Computed values

Crystal  Space group  Case  Functional  Remark  Result  observed
NbTi5C2N2  C2  -2% biaxial strain in the (001) plane  PET-OMat-S (machine-learned potential)  -  energy difference ΔE with respect to the unstrained lattice 12.94 meV/atom; average in-plane stress (σxx + σyy)/2 (tensile > 0) -8.978 GPa  -
LaCrGe3  P63/mmc  AFM, alternating (0001) planes  GGA-PBE  -  cell parameter a 6.217 Å; c-axis length 5.813 Å; ρ 6.977 g/cc; mean nearest-neighbour distance 2.647 Å  LaCrGe3 (P63/mmc): a = 6.198, c = 5.765 Å (polycrystal, 295 K, powder X-ray diffraction)
Ni3In3Sn2  Pm  on the lattice of Ni3Ag3Sn2  r²SCAN  -  mean nearest-neighbour distance 2.517 Å; mean distance between the In site and its first-shell neighbors 2.941 Å  -
KAuSeO6  P312  at 8 gigapascals  HSE06@PBE  -  computed band-gap energy 3.12 eV  -
B2 YZn  -  (111) in-plane biaxial strain of +1%  GGA-PBE  -  mean density of states in a window of roughly ±0.2 eV centred on EF 1.139 states/eV per atom; mean Fermi velocity ⟨vF⟩ 3.028 10⁵ m/s; energy difference ΔE with respect to the unstrained lattice 1.787 meV/atom; average in-plane stress (σxx + σyy)/2 (tensile > 0) 1.268 GPa  -
NaGe2N3  Cmc21  -2.25% axial strain along [010] at fixed cross-section  r2SCAN+D3(BJ)-ATM  -  energy difference ΔE with respect to the unstrained lattice 5.234 meV/atom; uniaxial stress (tension positive) -6.237 GPa  -
InGa3PAs3  Pmm2  -  B3LYP  -  computed band-gap energy 1.24 eV  -
2H-copper scandium oxide  P63/mmc  -  GGA-PBEsol  -  volume 12.6 Å^3/atom  volume 12.78 Å³/atom (11 K, diffraction)
NbNiSi4  R-3m  -  PET-OMat-S (machine-learned potential)  -  Hill shear modulus 68.46 GPa; Young's modulus (Voigt–Reuss–Hill average) 176.4 GPa; stiffness matrix element C11 211.1 GPa; stiffness matrix element C12 109.8 GPa; stiffness matrix element C13 82.56 GPa; stiffness matrix element C33 279.6 GPa  -
hcp Co  P63/mmc  -4.5% biaxial strain in the (0001) plane  MEAM (force field)  -  volume 10.4 Å^3/atom  unstrained Co (P63/mmc): volume 11.07 Å³/atom (diffraction)
SnGeSb4Te8  -  two-dimensional (2D) nanosheet, under an in-plane biaxial strain of +2%  SCAN  -  E_vac − E_CBM 4.49 eV  -
SnSb2Te4  I-4m2  -  revTPSS  doubtful: it includes the strain energy of another functional's geometry  formation energy per atom -0.09 eV/atom  SnSb2Te4 (R-3m): formation enthalpy -143.6 kJ/mol, or -0.2126 eV/atom (powder, 298 K, EMF of concentration cells)
HAuO2  Pmn21  -  GGA-PBE  doubtful: the cell's symmetry or starting geometry may have kept it from a lower structure  volume 10.4 Å^3/atom  -
Mo2SeTe3  P3m1  -  HSE06@PBE  -  computed smallest valence-to-conduction band gap at the same k-point 1.443 eV  -
Cd3Hg4S4Se3  R3m  -  Stillinger-Weber (force field)  -  volume 26.2 Å^3/atom  -
NbVN2  Pmm2  (001) in-plane biaxial strain of +2.25%  PET-OMat-S (machine-learned potential)  -  volume 10.3 Å^3/atom  -